{"compound": "NaGe3P3", "space_group": "#26", "method": "DFT (LDA)", "a [Å]": 3.596, "b-axis lattice constant [Å]": 8.173, "lattice constant c [Å]": 10.19, "experiment": "a = 3.628, b = 8.407, c = 10.332 Å (93 K, diffraction, on the paper's own axes)"}
{"compound": "Ag", "system": "(0001) surface slab, slab thickness of about 14 Å", "method": "DFT-PBE", "a [Å]": 2.939, "average nearest-neighbour interatomic distance [Å]": 2.923, "distance between the outermost atomic planes [Å]": 11.91}
{"compound": "ReCoSi2", "space_group": "#4", "method": "DFT-PBEsol", "a [Å]": 4.643, "b-axis lattice constant [Å]": 4.552, "lattice constant c [Å]": 4.656, "density [g/cc]": 10.17, "average nearest-neighbour interatomic distance [Å]": 2.322, "β (conventional cell) [degrees]": 90.51}
{"compound": "Mn3AgN", "space_group": "#21", "system": "Co incorporated on the Mn sublattice (Co_Mn) (site 2 of 2), substituted fraction x = 1/18", "method": "DFT-PBEsol", "remark": "doubtful", "a [Å]": 5.514, "b-axis lattice constant [Å]": 5.519, "lattice constant c [Å]": 3.785, "⟨dNN⟩ (dopant site, 2-fold coordination) [Å]": 1.875, "relative change in volume per atom [%]": -0.217}
{"compound": "Fe", "system": "(0001) surface slab, slab thickness of about 10 Å", "method": "DFT-PBEsol", "remark": "doubtful", "a [Å]": 2.429, "average nearest-neighbour interatomic distance [Å]": 2.352, "distance between the outermost atomic planes [Å]": 7.644}
{"compound": "orthorhombic CaH2", "method": "DFT-PBEsol", "a [Å]": 5.805, "b-axis lattice constant [Å]": 3.529, "lattice constant c [Å]": 6.677, "density [g/cc]": 2.044, "average nearest-neighbour interatomic distance [Å]": 2.267, "minimum nearest-neighbour distance [Å]": 2.213, "experiment": "a = 5.97, b = 3.602, c = 6.834 Å (150 K, diffraction, on the paper's own axes), density = 1.9 g/cm³ (orthorhombic, calculated from unit cell)"}
{"compound": "SrAg2Si2", "space_group": "#139", "method": "DFT-r2SCAN", "a [Å]": 4.390, "lattice constant c [Å]": 10.48, "experiment": "a = 4.38, c = 10.48 Å"}
{"compound": "SiO2", "system": "(100) film, about 8 Å thick", "method": "DFT-PBE", "a [Å]": 2.690, "b-axis lattice constant [Å]": 4.236, "average nearest-neighbour interatomic distance [Å]": 1.744, "distance between the outermost atomic planes [Å]": 8.154}